HInO2 (Pmn21); DFT-PBE; lattice parameter a: 3.337 angstrom; unit-cell parameter b: 4.643 angstrom; length of lattice vector c: 5.373 angstrom; calculated density: 5.898 g/cm3; mean nearest-neighbour distance: 1.446 angstrom; vs lab value: a = 3.27, b = 4.56, c = 5.26 Å (diffraction, on the paper's own axes), density = 6.25 g/cm³ (X-ray density)
MoSe$_4$W (P-3m1, no. 164), 1.5 GPa; GFN1-xTB (tight binding); V/N: 18.8 Å3/atom
N$_8$Si$_3$Sn$_3$ (R3, no. 146); rev-vdW-DF2 (remark: doubtful: it includes the strain energy of another functional's geometry); formation energy from the elements: -0.25 eV per atom
C$_5$GeSi$_5$Sn (Pm, no. 6), biaxial ε$_∥$ = -2%, (001) plane; DFT-PBEsol; average DOS within approximately ±0.4 eV of the Fermi level: 0.130 states/eV per atom; ΔE vs. the undeformed cell: 10.06 meV atom⁻¹; ⟨σ$_∥$⟩ (tension positive): -6.447 GPa
Ga3AlN4 (Pm), -0.75% biaxial strain in the (001) plane; PET-MAD-S 1.6 (machine-learned potential); V/N: 11.0 Å3/atom
HgS$_3$Se$_3$Zn$_5$ (P3m1, no. 156); MACE-MPA-0 (machine-learned potential) (remark: without LO-TO splitting); highest Γ-point phonon frequency: 304 cm-1
AgLiNiTe$_2$ (C2/m, no. 12); PET-OMat-S (machine-learned potential); arithmetic mean of the Voigt and Reuss shear moduli: 11.09 GPa; isotropic Young's modulus in the Voigt–Reuss–Hill (VRH) scheme: 30.44 GPa
rock-salt BrK (Fm-3m, no. 225); PBE+D3; V/N: 37.3 Å3/atom; vs lab value: volume = 35.69 Å³/atom (diffraction)
Be$_3$HgO$_4$ (I-42m, no. 121); revPBE; average electron effective mass: 0.30 m_e
HfZr3O8 (Pmm2), +2% uniaxial strain along [010]; DFT-PBEsol; V/N: 11.1 Å3/atom
GaAl4P5 (Imm2), -1% uniaxial strain along [010]; DFT-PBE; V/N: 20.8 Å3/atom
BaZrSi3O9 (P-6c2), -3% biaxial strain in the (0001) plane; hybrid DFT (HSE06); calculated E$_g$: 6.71 eV
GaBNP (P3m1); PBE+D3(BJ); V/N: 13.9 Å3/atom
PdS$_5$SeTa$_2$, 2D form; RPBE; calculated E$_g$: 0.00 eV
BNaPt$_3$ (P6/mmm, no. 191); DFT (r2SCAN); V/N: 14.8 Å3/atom; vs lab value: volume = 14.67 Å³/atom (diffraction)
CoMnScTa (P4mm, no. 99); PET-OMat-S (machine-learned potential); B$_0$: 153 GPa
AuIn$_2$Sb$_3$ (Imm2, no. 44); PET-OMat-S (machine-learned potential) (remark: without LO-TO splitting); highest Γ-point phonon frequency: 152 cm-1
CdO$_8$W$_2$Zn (P2, no. 3), biaxial ε$_∥$ = +3%, (010) plane; DFT-PBEsol; lattice parameter a: 4.983 angstrom; unit-cell parameter b: 5.647 angstrom; length of lattice vector c: 5.154 angstrom; calculated density: 7.711 g/cm3; mean nearest-neighbour distance: 1.908 angstrom; minimum first-shell distance around Zn: 2.094 angstrom
Te$_3$V$_2$ (R-3, no. 148); DFT (LDA); average DOS within approximately ±0.2 eV of the Fermi level: 1.196 states/eV per atom; spin polarization P close to the Fermi level: 71.49 %; maximum atom-resolved spin moment: 1.863 μB
In2GaPSb2 (Imm2); DFT-PBE; formation energy from the elements: -0.13 eV per atom
As$_2$S$_2$Se, 2D form, isotropic in-plane strain of -2%; DFT-PBE; electron affinity (EA): 3.65 eV
C$_2$GaV (R3m, no. 160); MACE-MPA-0 (machine-learned potential); lowest Γ-point phonon frequency excluding acoustic modes (imaginary reported as negative): 127.6 cm-1
Ni2InSb (Immm), at 8 GPa; DFT-PBE; V/N: 15.4 Å3/atom
SeTeW, 2D form, isotropic in-plane strain of -1.2%; PET-MAD-S 1.6 (machine-learned potential); ΔE vs. the undeformed cell: 3.035 meV atom⁻¹; avg. in-plane σ$_{2D}$ (tension > 0): -1.187 N/m
MnNiTe$_4$Zn$_2$ (Pmm2, no. 25), biaxial ε$_∥$ = -2%, (001) plane; PET-OMat-S (machine-learned potential); V/N: 27.8 Å3/atom
B20 CoSi (P2$_1$3, no. 198), biaxial ε$_∥$ = +0.8%, (111) plane; DFT-PBEsol (remark: without LO-TO splitting); highest Γ-point phonon frequency: 438 cm-1; vs lab value: unstrained CoSi (B20 cubic, P213): highest zone-centre phonon = 423.4 cm⁻¹ (single crystal, 40 K, inelastic neutron scattering)
Ge$_2$HfO$_8$Zr (Cm, no. 8); SevenNet-l3i5 (machine-learned potential); lowest Γ-point phonon frequency excluding acoustic modes (imaginary reported as negative): 94.96 cm-1
Ba$_2$O$_5$Sn$_2$Te (I422, no. 97), 2 GPa; MACE-MPA-0 (machine-learned potential); V/N: 18.4 Å3/atom
CdO$_2$STi (P4/mmm, no. 123); DFT (LDA); average DOS within approximately ±0.2 eV of the Fermi level: 0.136 states/eV per atom
lautite (CuAsS) (Pnma), -0.5% biaxial strain in the (010) plane; DFT (r2SCAN); V/N: 19.2 Å3/atom; vs lab value: unstrained CuAsS (Pnma): volume = 19.35 Å³/atom (298 K, diffraction)
Ge3SSeTe (Cm); optB88-vdW (remark: doubtful: the gap is so narrow that the bands may be crossed or inverted); calculated minimum vertical band gap: 0.084 eV
Cd$_6$S$_3$SeTe$_2$ (P3m1, no. 156), ε$_{biax}$ = +4.5% in the (0001) plane, all other strains zero; DFT-PBE; ΔE vs. the undeformed cell: 31.65 meV atom⁻¹; ⟨σ$_∥$⟩ (tension positive): 3.631 GPa